{"compound": "TiMoP", "space_group": "Pmn21", "system": "+2.4% biaxial strain in the (001) plane", "method": "PET-MAD-S 1.6 (machine-learned potential)", "volume [Å³ per atom]": 14.7}
{"compound": "In2AlP2As", "space_group": "P3m1", "method": "GFN1-xTB (tight binding)", "volume [Å³ per atom]": 24.8}
{"compound": "SnZrGe2Si2N8", "space_group": "Pm", "system": "+1.5% biaxial strain in the (010) plane", "method": "PBE", "volume [Å³ per atom]": 13.7}
{"compound": "Mg3Se2Te", "space_group": "P3m1", "system": "ε_biax = -1.5% in the (0001) plane", "method": "PBEsol", "volume [Å³ per atom]": 27.9}
{"compound": "TaSi4C5", "space_group": "P3m1", "method": "GFN1-xTB (tight binding)", "volume [Å³ per atom]": 11.8}
{"compound": "SnSi4", "space_group": "Imma", "method": "GFN1-xTB (tight binding)", "volume [Å³ per atom]": 23.7}
{"compound": "HfNb2N3", "space_group": "I4/mmm", "system": "ε_[001] = +1%, uniaxial", "method": "PBEsol", "volume [Å³ per atom]": 10.9}
{"compound": "AgHgIn6", "space_group": "P-6m2", "method": "PBE", "volume [Å³ per atom]": 25.5}
{"compound": "Ga2PAs", "space_group": "P3m1", "method": "PBEsol", "volume [Å³ per atom]": 21.3}
{"compound": "InGa2N3", "space_group": "C222_1", "method": "PET-OMat-S (machine-learned potential)", "volume [Å³ per atom]": 13.1}
{"compound": "HgZnS2", "space_group": "Cm", "system": "ε_biax = +1.6% in the (001) plane", "method": "Stillinger-Weber (force field)", "volume [Å³ per atom]": 22.7}
{"compound": "TaPtGe", "space_group": "P4/nmm", "system": "at 6 GPa", "method": "LAK", "volume [Å³ per atom]": 17.1}
{"compound": "TlInS2-III", "space_group": "P63/mmc", "method": "LDA", "volume [Å³ per atom]": 22.8, "observed": "volume = 23.63 Å³/atom (diffraction)"}
{"compound": "Sn2ZnTe3", "space_group": "P-3m1", "method": "r2SCAN", "volume [Å³ per atom]": 29.2}
{"compound": "AuCuO4", "space_group": "Amm2", "system": "at 1 GPa", "method": "PBE+D3(BJ)", "volume [Å³ per atom]": 11.1}
{"compound": "ZnPbPSb", "space_group": "Pmm2", "method": "PET-OMat-S (machine-learned potential)", "volume [Å³ per atom]": 29.2}
{"compound": "B2NP", "space_group": "Pmm2", "method": "GFN1-xTB (tight binding)", "remark": "doubtful", "volume [Å³ per atom]": 11.8}
{"compound": "hexagonal tantalum diboride", "method": "PBEsol", "volume [Å³ per atom]": 9.1, "observed": "volume = 8.98 Å³/atom (diffraction)"}
{"compound": "SnPbS2", "space_group": "R-3m", "method": "PBE", "volume [Å³ per atom]": 26.6}
{"compound": "Li8HfO6", "space_group": "R-3", "system": "ε_biax = +1.5% in the (0001) plane", "method": "MACE-MPA-0+D3(BJ) (machine-learned potential)", "volume [Å³ per atom]": 8.9}
{"compound": "cubic caesium lead chloride", "method": "PET-OMAD-S+D3(BJ) (machine-learned potential)", "volume [Å³ per atom]": 34.2, "observed": "volume = 35.22 Å³/atom (diffraction)"}
{"compound": "WZ indium monophosphide", "system": "at 0.5 gigapascals", "method": "PET-MAD-S 1.6 (machine-learned potential)", "volume [Å³ per atom]": 25.5, "observed": "InP (F-43m) at ambient pressure: volume = 25.27 Å³/atom (diffraction)"}
{"compound": "YAl3O6", "space_group": "R3", "system": "ε_[0001] = +1.6%, uniaxial", "method": "PBEsol", "volume [Å³ per atom]": 9.7}
{"compound": "CaPd2As2", "space_group": "I4/mmm", "method": "LDA", "volume [Å³ per atom]": 18.1}
{"compound": "Co2GeSi", "space_group": "P4/mmm", "method": "MACE-MPA-0 (machine-learned potential)", "volume [Å³ per atom]": 11.3}
{"compound": "VW4", "space_group": "Fmmm", "method": "PET-OMAD-S (machine-learned potential)", "volume [Å³ per atom]": 15.2}
{"compound": "Ba2BiSbS6", "space_group": "C2/m", "system": "ε_[100] = +4.5%, uniaxial", "method": "PBE", "volume [Å³ per atom]": 28.0}
{"compound": "MoRu", "space_group": "P-6m2", "system": "at 7.5 GPa", "method": "vdW-DF-cx", "volume [Å³ per atom]": 14.0}
{"compound": "NaLiMn4S8", "space_group": "F-43m", "method": "PET-OMat-S (machine-learned potential)", "volume [Å³ per atom]": 18.6}
{"compound": "GeC3", "space_group": "P-6m2", "method": "PBE+D3(BJ)", "remark": "doubtful", "volume [Å³ per atom]": 13.3}
{"compound": "Sn2HfTiO6", "space_group": "Amm2", "method": "MACE-MPA-0 (machine-learned potential)", "volume [Å³ per atom]": 14.2}
{"compound": "Co (cobalt metal)", "space_group": "Fm-3m", "method": "PW91", "volume [Å³ per atom]": 11.0, "observed": "volume = 11.17 Å³/atom (diffraction)"}